Simulation summary

DFT-r2SCAN run on ScAuSi (P-6m2, hexagonal) finished: atomic volume = 17.7 Å³/atom [measured: volume 17.42 Å³/atom (diffraction)]
DFT-r2SCAN run on Sc₄GeTe₃ (C2/m, monoclinic) finished: atomic volume = 24.5 Å³/atom
DFT-r2SCAN run on SrCa₂WN₄ (Pbca, orthorhombic) finished: atomic volume = 16.7 Å³/atom [measured: volume 16.82 Å³/atom (diffraction)]
DFT-r2SCAN run on SnSiO₄ (I-4, tetragonal) finished: atomic volume = 17.8 Å³/atom
r²SCAN+rVV10 run on Ti₃CBi (Pm-3m, cubic) finished: atomic volume = 15.7 Å³/atom
DFT-r2SCAN run on Ru₂VGa (Fm-3m, cubic) finished: atomic volume = 13.3 Å³/atom
DFT-r2SCAN run on NaTl₅Pb₅ (Cm, monoclinic) finished: atomic volume = 30.2 Å³/atom
DFT-r2SCAN run on Al₂GeTe (I-42d, tetragonal) finished: atomic volume = 26.7 Å³/atom
DFT-r2SCAN run on Mo2O3 (R-3c) finished: atomic volume = 10.4 Å³/atom
DFT-r2SCAN run on CoTe (P6₃/mmc, hexagonal) finished: atomic volume = 18.7 Å³/atom
r²SCAN+rVV10 run on CuHg2InSe4 (I-42m) finished: atomic volume = 26.5 Å³/atom
optB86b-vdW run on SiSeS (P21/c) finished: atomic volume = 24.9 Å³/atom
DFT-r2SCAN run on TlReO₄ (I4₁/a, tetragonal) finished: atomic volume = 18.2 Å³/atom [measured: TlReO4 (P21/c): volume 18.22 Å³/atom (diffraction)]
r²SCAN+U run on Pb2Cu(PO4)2 (P-1) finished: atomic volume = 14.8 Å³/atom
DFT-r2SCAN run on NaErF₄ (I4₁/amd, tetragonal) finished: atomic volume = 12.6 Å³/atom
DFT-r2SCAN run on Co₂₄Pt₅ (I4/m, tetragonal) finished: atomic volume = 11.7 Å³/atom
DFT-r2SCAN run on LaPdTl (P-62m) finished: atomic volume = 24.6 Å³/atom [measured: volume 24.02 Å³/atom (diffraction)]
r²SCANh run on Ca₂DyTaO₆ (P2₁/c, monoclinic) finished: atomic volume = 13.0 Å³/atom
DFT-HSE06 run on Sn3(PO4)F3 (R3) finished: atomic volume = 18.4 Å³/atom [measured: volume 17.34 Å³/atom (diffraction)]
DFT-r2SCAN run on brannerite-type MgV₂O₆ finished: atomic volume = 11.2 Å³/atom [measured: volume 11.28 Å³/atom (diffraction)]
DFT-r2SCAN run on Sc₆GeS₅ (C2/m, monoclinic) finished: atomic volume = 18.3 Å³/atom
DFT-HSE06 run on Sc₂UO₆ (P4₂/mnm, tetragonal) finished: atomic volume = 12.8 Å³/atom
DFT-r2SCAN run on Mg₂Rh₅SiB₂ (P4/mbm, tetragonal) finished: atomic volume = 12.4 Å³/atom
DFT-PBEsol run on Ni₃RhGa₄ (P4/mmm, tetragonal) finished: atomic volume = 12.3 Å³/atom
DFT-r2SCAN run on Pb7SiO16 (Immm) finished: atomic volume = 13.2 Å³/atom
r²SCAN+rVV10 run on layered Li₂Ti₃O₇ finished: atomic volume = 10.7 Å³/atom
DFT-r2SCAN run on NaAu4In2 (I4/mcm) finished: atomic volume = 21.9 Å³/atom
DFT-r2SCAN run on Ca₃Ru₂O₉ (P-1, triclinic) finished: atomic volume = 13.2 Å³/atom
rev-vdW-DF2 run on AsTe2 (C2) finished: atomic volume = 29.9 Å³/atom
DFT-r2SCAN run on PrGaC (Cmcm, orthorhombic) finished: atomic volume = 19.4 Å³/atom
DFT-r2SCAN run on ZrRhGe (Pnma, orthorhombic) finished: atomic volume = 16.7 Å³/atom
optB86b-vdW run on CaGa₂ (P6₃/mmc, hexagonal) finished: atomic volume = 20.9 Å³/atom